| compound | space group | case | functional | remark | computed smallest direct gap [eV] | measured |
|---|---|---|---|---|---|---|
| MgCd2Sn3O6 | P3m1 | - | DFT (r2SCAN) | doubtful: the gap is so narrow that the bands may be crossed or inverted | 0.797 | - |
| YN | P63/mmc | started as NiAs type | GW (G₀W₀@PBE) | - | 0.912 | YN (Fm-3m): smallest direct gap 1.45 eV (powder, optical absorption edge) |
| Au8O3S | P-42m | -1.6% biaxial strain in the (001) plane | PW91 | - | 0.383 | - |
| Sn3GeSi2N8 | Imm2 | +1.12% shear strain between [001] and [010] | HSE06@PBE | - | 2.044 | - |
| YSc2Al3N6 | Cm | - | DFT-PBEsol | - | 1.248 | - |
| Ga3AlAs4 | I-42m | +1% biaxial strain in the (100) plane | DFT (r2SCAN) | - | 1.175 | Ga0.75Al0.25As (alloy, F-43m): band gap 1.81 eV (film, 300 K, direct, reflectivity) |
| zinc-blende GaAs | F-43m | -1.6% biaxial strain in the (001) plane | HSE06@PBE | - | 0.961 | unstrained GaAs (sphalerite, F-43m): band gap 1.42 eV (298 K) |
| Li2TaNbO6 | R3 | +0.75% biaxial strain in the (0001) plane | HSE06@PBE | - | 5.449 | - |
| 2H-WSe2 | P63/mmc | +1.6% biaxial strain in the (0001) plane | DFT (LDA) | - | 1.418 | unstrained WSe2 (P63/mmc): smallest direct gap 1.62 eV (spectroscopic ellipsometry) |
| SnGeSi2O8 | Pm | +2.4% uniaxial strain along [001] | PBE0@PBE | - | 4.945 | - |
| Ga2AlInSb4 | Pmm2 | - | LAK | - | 0.317 | - |
| Zn6S2Se3Te | Cm | -2.4% uniaxial strain along [010] | HSE06@PBE | - | 1.896 | - |
| defect chalcopyrite cadmium thioaluminate | I-4 | - | PBE0@PBE | - | 4.631 | band gap 3.82 eV (single crystal, 295 K, transmittance and reflectance) |
| Ba2TiZrO6 | P4/mmm | at 12 GPa | HSE03 | - | 3.238 | - |
| epsilon-iron monosilicide | - | at 8 GPa | hybrid DFT (HSE06) | doubtful: the step to a band edge, which was taken from another method's bands, may not hold here | 1.399 | FeSi (cubic FeSi (B20), P213) at ambient pressure: smallest direct gap 0.07 eV (single crystal, 7 K, spectroscopic ellipsometry) |
| MgZn2O3 | Cm | +2% uniaxial strain along [010] | HSE06@PBE | - | 3.110 | MgZn2O3 (alloy, P63mc): band gap 3.99 eV (film, optical transmission) |
| disilicon dinitride oxide (Si2N2O) | Cmc2_1 | -3% biaxial strain in the (010) plane, other dimensions held | PBEsol+D3 | - | 5.715 | - |
| RuPO3 | - | 2D sheet | DFT (r2SCAN) | - | 0.355 | - |
| SnPt2TeS2Se3 | - | 2D sheet | hybrid DFT (HSE06) | - | 2.035 | - |
| BaPbSn2O6 | Amm2 | - | DFT-PBE | doubtful | 1.343 | - |
| ordered Ge0.25Si0.75O2 | C2/m | - | r2SCAN+rVV10 | - | 4.314 | - |
| ordered Si0.5Ge0.5C7 | Imm2 | +3% biaxial strain in the (001) plane, other dimensions held | HSE06@PBE | - | 2.702 | - |
| AsAl2BN4 | Cm | - | SCAN | - | 1.983 | - |
| eitelite Na2MgC2O6 | - | - | DFT-PBEsol | - | 4.519 | - |